Within r²SCAN, Ti5AgAl4 [P4/mmm] is found to have a ρ(300 K) of 24.5 μΩ cm. Within r2SCAN-L, K3TlF4 [Pm-3m] is found to have a hole effective mass (harmonic mean over directions) of 0.597 m_0. Within PBEsol+DMFT, Co2Fe7 [P-31m] is found to have a maximum dynamically screened moment of a d shell in the paramagnetic state of 0.742 μ_B, a largest unscreened (instantaneous) d-shell local moment of 1.966 μ_B and a quasiparticle mass enhancement of 1.866. Fe2Pd2Al [R-3m] (on the lattice of Fe2Co2Al) was studied in r²SCAN, where its lowest optical phonon frequency at Γ (imaginary shown as negative) equals 201.8 cm^-1. CrPd2 [Fmmm] was studied in PBEsol, where its electronic density of states near the Fermi level (within about 0.4 eV) equals 0.860 states/eV per atom, its isotropic shear modulus μ (Hill approximation) equals 91.07 GPa, its VRH-averaged elastic modulus E equals 234.9 GPa, its highest phonon frequency at q = 0 for the cell used in the calculation equals 275.3 cm^-1, its maximum site-projected spin moment equals 2.422 μ_B and its ν_VRH equals 0.289. In experiments on unstrained Sn (I41/amd), the band gap is 0 eV (a metal, no gap). Within HSEsol, beta-Sn [I41/amd] (+2.4% biaxial strain in the (100) plane, other dimensions held) is found to have a calculated band gap of 0.00 eV. MgHf3P4 [Pm-3m] was studied in PBEsol, where its formation enthalpy equals -1.12 eV/atom. In experiments on Cu2CdGeS4 (orthorhombic wurtzite-like, Pmn21), the band gap is 2.05 eV (quoted from earlier experiment). Within PBEsol, stannite Cu2CdGeS4 is found to have a calculated smallest direct gap of 0.385 eV. Within r²SCAN, Ru3WO8 [Immm] is found to have a formation enthalpy of -1.47 eV/atom. Within WC, half-Heusler TiCoAs [F-43m] is found to have an electron band mass of 2.79 m_0. Within PET-OMAD-S (machine-learned potential), Ca4BaTe5 [I4/mmm] (remark: without LO-TO splitting) is found to have a highest Γ-point phonon frequency of 195 cm^-1. Within SevenNet-l3i5 (machine-learned potential), Cs2KOCl [P4/mmm] is found to have a cell volume per atom of 36.3 A^3/atom. Experimentally, CuBiW2O8 (P1) has a band gap of 1.97 eV (powder, band-edge photoluminescence). Within DD-r2SCANH, CuBiW2O8 [P1] is found to have a calculated band gap of 2.47 eV. MoPt2 [Immm] (-0.8% biaxial strain in the (100) plane) was studied in MEAM (force field), where its E(ε) − E(0) equals 2.737 meV/atom and its mean in-plane stress σ∥ (positive = tensile) equals -3.833 GPa. Within r²SCAN, Al6PAs4Sb [Pmm2] (on the lattice of Ga6PAs4Sb) is found to have a mean NN distance of 2.457 angstrom and an average of the 4 shortest interatomic distances from the Al site of 2.473 angstrom. Ge2Sn5Si [Cmm2] (+1.5% biaxial strain in the (001) plane) was studied in GFN1-xTB (tight binding) (remark: doubtful: it relaxed to a cell whose proportions differ from the given one's by over 8%; without LO-TO splitting), where its highest Γ-point phonon frequency equals 366 cm^-1. SrSn2 [P-3m1] was studied in PET-MAD-S 1.6 (machine-learned potential), where its lowest optical phonon frequency at Γ (imaginary shown as negative) equals 98.40 cm^-1. Within PET-OMAD-S+D3(BJ) (machine-learned potential), Li2TlGaSe4 [I-4] is found to have a cell volume per atom of 23.7 A^3/atom. LaPdGe2Si [I4mm] (-1% biaxial strain in the (100) plane) was studied in HSE06 (remark: without LO-TO splitting), where its highest Γ-point phonon frequency equals 345 cm^-1. Within r²SCAN, Cs4Rb2OTe2 [C2/m] is found to have an ε(0) of 10.3. Within r²SCAN, MgCd2Zn2O5 [R3m] (-2% biaxial strain in the (10-10) plane) is found to have an E(ε) − E(0) of 5.650 meV/atom and a mean in-plane stress σ∥ (positive = tensile) of -3.320 GPa. Cu2AuAg6Sn3 [C2/m] was studied in PBEsol (remark: doubtful: the cell and its end members may not have kept one structure), where its ΔE_mix vs. P4/mmm AuAg2Sn and P4/mmm CuAg2Sn equals 5.828 meV/atom. KAgTl2O2 [Cm] was studied in r2SCAN+D3(BJ)-ATM, where its hole effective mass (harmonic mean over directions) equals 1.115 m_0. Within PBEsol, TiSiC2 [R3m] (+2% biaxial strain in the (0001) plane, other dimensions held) is found to have an E(ε) − E(0) of 12.79 meV/atom and a mean in-plane stress σ∥ (positive = tensile) of 8.486 GPa.